Calculated properties

Q: What does SCAN give for HfAlC2 [P4/mmm] (-1.2% [001] uniaxial strain)?
A: The volume is 11.2 Å³/atom.

Q: What does MACE-MPA-0+D3(BJ) (machine-learned potential) give for In3Ga4P6As [R3m] ((0001) plane strained biaxially by +3%)?
A: The volume is 24.0 Å³/atom.

Q: What does GFN1-xTB (tight binding) give for cubic GaN ((110) plane strained biaxially by +2%)?
A: The volume is 13.3 Å³/atom.
As measured, unstrained GaN (P63mc) has a volume of 11.52 Å³/atom (diffraction).

Q: What does SCAN give for AgAuAl2O4 [P-6m2] (at a pressure of 10 GPa)?
A: The volume is 10.4 Å³/atom.